Calculated properties

Ba1 Bi1 Hf1 Na1 O6 (F-43m, cubic) by MACE-MPA-0 (machine-learned potential) => cell volume per atom 14.8 Å³/atom
Pt1 Te4 Ti1 (P2/m, monoclinic), under an applied pressure of 2 GPa by PBE+D3(BJ) => magnetization M 0.03 μ_B/atom
TaV4N5 (R-3m), at 8 GPa by PBEsol => cell volume per atom 8.7 Å³/atom
Hf1 Mo1 N2 (P-3m1, trigonal), +1.5% isotropic strain within the (0001) plane by PBE => cell volume per atom 11.3 Å³/atom
LiFeO2 (P63mc), +1.5% biaxial strain in the (0001) plane by PBE (remark: not the ground state) => magnetization M 1.21 μ_B/atom
Nb2 O5 (P2/m, monoclinic) by PBEsol => ΔE (vs. I4/mmm phase) -122.1 meV/atom
ScTaP2Cl2 (P2/m) by rev-vdW-DF2 => theoretical bandgap energy 0.00 eV
Ga2 La1 O6 Y1 (P4/mmm, tetragonal) by SevenNet-0 (machine-learned potential) => cell volume per atom 11.6 Å³/atom
Ca2TiSiO6 (Fm-3m), +3% biaxial strain in the (001) plane by r2SCAN+D3(BJ) => cell volume per atom 10.5 Å³/atom; vs expt.: unstrained Ca2TiSiO6 (Fm-3m): volume 10.17 Å³/atom (diffraction)
Cu2NI (C2) by PBEsol => formation energy from the elements 0.28 eV per atom
As1 Ta1 (Fm-3m, cubic) by r2SCAN => cell volume per atom 18.0 Å³/atom
B1 In5 N6 (P31m, trigonal) by PET-OMat-S (machine-learned potential) => lowest Γ-point phonon frequency excluding acoustic modes (imaginary reported as negative) 94.27 cm-1
PdIn (Pm-3m), +1% biaxial strain in the (001) plane by PBE (remark: without LO-TO splitting) => highest phonon wavenumber at q = 0 (without LO–TO splitting) 131 cm-1
ordered In0.5Ga0.5Se (R3m, rhombohedral) by r2SCAN+rVV10 => electron effective mass 0.12 m₀
WMo2Si6 (C222), -0.8% uniaxial strain along [001] by r2SCAN (remark: doubtful: the gap is so narrow that the bands may be crossed or inverted) => theoretical Eg (direct) 0.627 eV
CoBr2, sheet, +3% biaxial strain in its plane by PBEsol => average nearest-neighbor distance 2.556 Å, distance between the outermost atomic planes 2.758 Å, minimum first-shell coordination distance d_min of Br 2.556 Å, maximum distance from Br to its first-shell neighbors 2.556 Å
C7 Nb1 Ta6 (R-3m, rhombohedral) by PBE => theoretical bandgap energy 0.00 eV
Ag1 Bi2 In1 (C2/m, monoclinic), keeping the AgInSn2 lattice by r2SCAN => N(E) within ~0.2 eV of EF 0.447 states/eV per atom, average electron speed at the Fermi level 10.06 10⁵ m/s
Co1 Se1 (P63/mmc, hexagonal), -3.6% [0001] uniaxial strain by LDA => N(E) within ~0.2 eV of EF 0.904 states/eV per atom, energy relative to the unstrained structure 12.21 meV/atom, uniaxial tensile stress (negative in compression) -8.063 GPa
ScBi2TiO6 (R3), -1.5% biaxial strain in the (0001) plane by PBE => cell volume per atom 13.1 Å³/atom
Mg1 O6 Si2 Sn1 (C2/c, monoclinic) by PBEsol => cell volume per atom 13.3 Å³/atom
ordered AlP0.25As0.75 (Cc, monoclinic) by PET-OMAD-S (machine-learned potential) => formation energy from the elements -0.46 eV per atom
R8 Si (R-3) by PBE => Voigt–Reuss–Hill shear modulus 62.59 GPa, modulus of elasticity (Hill average) 149.1 GPa, energy difference ΔE relative to the diamond-type (A4) structure 159.8 meV/atom, νH 0.191, Vickers hardness (empirical model) 9.451 GPa, polycrystalline longitudinal elastic wave velocity vl 7.997 km/s; vs expt.: Si (Fd-3m): Poisson's ratio 0.27 (298 K), Vickers hardness 1100 kgf/mm², longitudinal speed of sound 8600 m/s, or 8.6 km/s; Si (phase not stated): shear modulus 66.5 GPa (isotropic average), Young's modulus 160 GPa (polycrystal, microscale structure)
rocksalt PbTe (Fm-3m, cubic), +2% [001] uniaxial strain by PET-OMAD-S (machine-learned potential) => energy relative to the unstrained structure 4.209 meV/atom, uniaxial tensile stress (negative in compression) 1.925 GPa